compound; space group; functional; volume [Å³/atom]; experiment
TmAgS2; Pmma; r2SCAN+rVV10; 23.9; -
KZnP; P63/mmc; HSE06; 24.7; volume 24.48 Å³/atom (diffraction)
YAuAs2; P4/nmm; r2SCAN+rVV10; 20.1; -
CsZr2(PO4)3; R-3c; r2SCAN+rVV10; 14.8; volume 14.69 Å³/atom (diffraction)
Zr2Ir; I4/mcm; r2SCAN; 20.4; -
LaPbSbTe; P4/mmm; r2SCAN+rVV10; 34.7; -
Y2SbS; R-3m; r2SCAN; 25.3; -
LiGaCl4; I-4; r2SCAN+rVV10; 24.9; -
Hg6In4Ga; P4/mmm; r2SCAN; 25.3; -
LiI·H2O; Pmm2; vdW-DF3-opt2; 15.6; -
RbInP2Se6; P312; HSE06; 33.0; -
Hg3Ga2Te5Br2; Amm2; vdW-DF-cx; 32.5; -
NaGaSi2N4; Pc; r2SCAN+rVV10; 10.6; -
BaGeSi; P3m1; r2SCAN; 26.8; -
Na2PtSe2; Cmc21; r2SCAN; 22.5; -
ZrSeS; F-43m; r2SCAN; 25.3; -
Bi2Ga3Te6; P-3m1; r2SCAN+rVV10; 32.8; -
CuI; C2/m; HSE06+D3; 25.0; CuI (F-43m): volume 29.08 Å³/atom (diffraction)
Li2PdI6; C2/m; r2SCAN+rVV10; 34.3; -
NaTi2Ni3Sb3; Imm2; r2SCAN; 17.7; -
demartinite (K2SiF6); -; r2SCAN; 13.8; volume 14.16 Å³/atom (diffraction)
MgFeAlH6; F-43m; r2SCAN; 6.6; -
Li2PdSi; F-43m; PBE; 13.1; -
SrPb2F6; P-3m1; r2SCAN; 16.9; -
ICl; P21/c; r2SCAN+rVV10; 33.4; volume 35.72 Å³/atom (diffraction)
Sn2P2S6; R-3; r2SCAN+rVV10; 24.1; Sn2P2S6 (P21/c): volume 22.66 Å³/atom (diffraction)
Li2ZnGeTe4; I-4; r2SCAN+rVV10; 29.4; -
Lu3Sn2Ge3; Cmcm; r2SCAN+rVV10; 21.8; -
Cu2ScInO4; R-3m; HSE06; 13.2; -
MgPdS2Cl2; P-3m1; optB86b-vdW; 20.9; -
RbAgZnSb4; F222; r2SCAN+rVV10; 32.3; -
K2Na(BF4)3; P-3c1; r2SCAN+rVV10; 14.0; -